Simulation summary

When Fe4MnRuPt4Ni2 in P4mm is calculated with HSE06, the net spin moment is 1.91 μB per atom. We ran HSE06 on VGe in P2_13 and found that its Poisson's ratio from the Hill-averaged bulk and shear moduli is 0.362, its longitudinal acoustic velocity (polycrystalline average) is 5.839 km/s, its isotropic aggregate VS is 2.713 km/s and its elastic-constant Debye temperature TD is 377.8 K. We ran r2SCAN on Ga2GeN in P63/mmc and found that its D(E) averaged from about 0.2 eV below to about 0.2 eV above EF is 0.319 states/eV per atom. When eitelite Na2MgC2O6 is calculated with MACE-MPA-0 (machine-learned potential), the volume is 11.0 Å^3/atom. Experiment gives it a volume of 10.54 Å³/atom (diffraction). We ran HSE03 on Ca2AuO2I in R-3m and found that its calculated energy band gap is 2.88 eV. We ran MS0 on MgScZr in I4mm and found that its calculated energy band gap is 0.00 eV. We ran HSE06 on EuCo4P3 in P4/mmm and found that its D(E) averaged from about 0.2 eV below to about 0.2 eV above EF is 0.262 states/eV per atom, its spin polarization near EF is 5.13 % and its maximum spin magnetic moment on a single atom is 6.854 μ_B. When In5AlP3Sb3 in Amm2 (cell parameters taken from In5AlAs3Sb3) is calculated with BEEF-vdW, the calculated energy band gap is 0.00 eV. We ran PET-OMat-S (machine-learned potential) on HfTi5Ge4 in P4/m and found that its bulk modulus is 126 GPa. We ran PET-OMat-S (machine-learned potential) on Ba2SrPbTe4 in P2/m (remark: without LO-TO splitting) and found that its highest phonon wavenumber at q = 0 (without LO–TO splitting) is 121 1/cm. When AlSF in P-1 is calculated with HSE06+D3(BJ), the calculated smallest direct gap is 5.147 eV. We ran HSE06+D3 on C7H3ClN2O2 in P-1 (under uniaxial strain of +1.6% in the [010] direction) and found that its calculated smallest direct gap is 3.866 eV. We ran GLLB-SC on SbSe2 in C2/m (ε_biax = +3% in the (001) plane, all other strains zero) and found that its calculated energy band gap is 1.54 eV. We ran PET-OMat-S (machine-learned potential) on LaTiNi2Ge2 in P-3m1 (biaxially strained by +3% in the (0001) plane) and found that its strain energy is 23.06 meV per atom and its average in-plane stress (tensile positive) is 6.753 GPa. When CsLiHg4Bi2 in P3m1 is calculated with MACE-MPA-0 (machine-learned potential), the elastic constant C44 is 1.66 GPa, the Poisson's ratio from the Hill-averaged bulk and shear moduli is 0.406, the longitudinal acoustic velocity (polycrystalline average) is 1.308 km/s, the isotropic aggregate VS is 0.521 km/s and the elastic-constant Debye temperature TD is 54.27 K. When Ca2ScCu4Ge3 in P-4m2 is calculated with r2SCAN, the D(E) averaged from about 0.2 eV below to about 0.2 eV above EF is 0.388 states/eV per atom.